Calculated properties

According to PET-OMat-S (machine-learned potential), zinc-blende BeSe [F-43m] (+3% shear strain between [001] and [110]) has an orientation-averaged phonon thermal conductivity at 300 K of 102.4 W/m-K and an isotropic average of the lattice thermal conductivity tensor at 300 K in the absence of isotopic disorder of 244.3 W/m-K. At the DFT-r2SCAN level, NaCu3TiS4 [P-43m] shows an orientation-averaged phonon thermal conductivity at 300 K of 1.813 W/m-K and an isotropic average of the lattice thermal conductivity tensor at 300 K in the absence of isotopic disorder of 1.817 W/m-K. At the PET-MAD-S 1.6 (machine-learned potential) level, alpha-NaFeO2-type SrHfN2 shows an orientation-averaged phonon thermal conductivity at 300 K of 7.235 W/m-K, a κ_L perpendicular to c at 300 K of 7.893 W/m-K, a lattice thermal conductivity in the c direction at 300 K of 5.919 W/m-K and an isotropic average of the lattice thermal conductivity tensor at 300 K in the absence of isotopic disorder of 7.278 W/m-K. According to PET-MAD-S 1.6 (machine-learned potential), ordered Mg0.5Cd0.5Te [P-4m2] has an orientation-averaged phonon thermal conductivity at 300 K of 6.064 W/m-K, a κ_L perpendicular to c at 300 K of 6.263 W/m-K, a lattice thermal conductivity in the c direction at 300 K of 5.667 W/m-K and an isotropic average of the lattice thermal conductivity tensor at 300 K in the absence of isotopic disorder of 6.221 W/m-K. According to DFT-PBEsol, Mg2HgZnTe4 [R3m] (remark: doubtful) has an orientation-averaged phonon thermal conductivity at 300 K of 2.112 W/m-K, a lattice thermal conductivity in the c direction at 300 K of 1.076 W/m-K and an isotropic average of the lattice thermal conductivity tensor at 300 K in the absence of isotopic disorder of 2.145 W/m-K. At the DFT-r2SCAN level, KCu3Se2 [P-3m1] shows an orientation-averaged phonon thermal conductivity at 300 K of 0.874 W/m-K, a κ_L perpendicular to c at 300 K of 1.015 W/m-K, a lattice thermal conductivity in the c direction at 300 K of 0.593 W/m-K and an isotropic average of the lattice thermal conductivity tensor at 300 K in the absence of isotopic disorder of 0.877 W/m-K. According to PET-MAD-S 1.6+D3(BJ) (machine-learned potential), antifluorite Na2S has an orientation-averaged phonon thermal conductivity at 300 K of 9.221 W/m-K and an isotropic average of the lattice thermal conductivity tensor at 300 K in the absence of isotopic disorder of 9.260 W/m-K. At the PET-OMat-S (machine-learned potential) level, cubic InN shows an orientation-averaged phonon thermal conductivity at 300 K of 115.7 W/m-K and an isotropic average of the lattice thermal conductivity tensor at 300 K in the absence of isotopic disorder of 117.5 W/m-K. In the lab, InN (P63mc) shows a thermal conductivity of 1.2 W/(cm K). According to DFT-PBEsol, wolframite-type MgWO4 [P2/c] (remark: doubtful: two programs disagree under PBEsol) has an orientation-averaged phonon thermal conductivity at 300 K of 7.026 W/m-K and an isotropic average of the lattice thermal conductivity tensor at 300 K in the absence of isotopic disorder of 7.089 W/m-K. According to DFT-PBEsol, CuAu-ordered Al0.5Ga0.5N [P-4m2] has an orientation-averaged phonon thermal conductivity at 300 K of 136.1 W/m-K, a κ_L perpendicular to c at 300 K of 148.9 W/m-K and an isotropic average of the lattice thermal conductivity tensor at 300 K in the absence of isotopic disorder of 145.2 W/m-K. According to PET-OMAD-S+D3(BJ) (machine-learned potential), ZnTe [F-43m] has an orientation-averaged phonon thermal conductivity at 300 K of 20.84 W/m-K and an isotropic average of the lattice thermal conductivity tensor at 300 K in the absence of isotopic disorder of 22.00 W/m-K. Experimentally, it has a thermal conductivity of 18 W/(m K) (300 K). According to PET-OMAD-S (machine-learned potential), BeZnSe2 [Pmn21] has an orientation-averaged phonon thermal conductivity at 300 K of 17.28 W/m-K and an isotropic average of the lattice thermal conductivity tensor at 300 K in the absence of isotopic disorder of 18.57 W/m-K.